[r2SCAN+D3(BJ)-ATM] Ag₈Cu (P1̄), (001) surface plane, film thickness 12.2 Å: work function φ = 4.11 eV
[HSE06 hybrid DFT] Mg₃PtRu₂Sn₃ (P6̄2m), (101̄0) surface plane, film thickness 6.5 Å: work function φ = 4.33 eV
[mBEEF] Ag₇Sn (Fm3̄m), substitutional Ge on the Sn site, 1-in-4 replacement (remark: doubtful: it includes the strain energy of another functional's geometry): ΔE_sub = 0.51 eV
[DFT (PBEsol)] Pt₄Si₃Sr₂ (I4̄m2): heat of formation = -0.87 eV per atom
[HSE06 hybrid DFT] silicon carbide (R3m), 2D form, 1-layer: theoretical VBM–CBM gap = 3.34 eV; vs measured: bulk SiC (phase not stated): band gap = 3.23 eV (one of several polytypes)
[MS1] As₄Ba₃In₂ (C2/m), (110) surface plane, film thickness 12.5 Å: ionization potential = 3.69 eV
[r2SCAN+rVV10] Ir4Rh4Ni (I4/mmm), (100) surface, 8.0 Å film: surface energy per unit area = 3.48 J m⁻²
[HSE12s] O₄VW (Pmn2₁), (010) surface plane, film thickness 9.4 Å: theoretical VBM–CBM gap = 0.00 eV
[DFT (PBEsol)] PtAgBi2 (P-3m1): heat of formation = -0.15 eV per atom
[r2SCAN meta-GGA] Ga₃GePd₂Y₃ (P6̄2m): cell volume per atom = 20.0 A^3/atom
[DFT (PBEsol)] O₆ThTiZr (Cm), (010) surface plane, film thickness 7.8 Å: surface energy per unit area = 0.97 J m⁻²
[PBEsol+SOC] TaRh (Pmma), (100) surface, 13.6 Å film: surface energy per unit area = 2.52 J m⁻²
[r2SCAN+rVV10] BiGaGeTe₄ (R3m): density of states within about 0.2 eV of the Fermi energy = 0.226 states/eV per atom
[PET-MAD-S 1.6 (machine-learned potential)] Rh₄Sc₄Y₅ (I4/m), (101) surface plane, film thickness 11.8 Å: surface energy per unit area = 1.21 J m⁻²
[r2SCAN-L] orthorhombic platinum silicide (Pnma), substitutional W on the Pt site, 1-in-16 replacement: density of states within about 0.4 eV of the Fermi energy = 0.252 states/eV per atom
[GW (G₀W₀@r2SCAN)] Bi₂GeTe₄ (R3̄m), substitutional In on the Bi site, 1-in-8 replacement: theoretical widest band gap in the vicinity of the Fermi level = 0.788 eV, theoretical occupied-unoccupied gap = 0.788 eV; vs measured: undoped Bi2GeTe4 (R-3m): band gap = 0.2 eV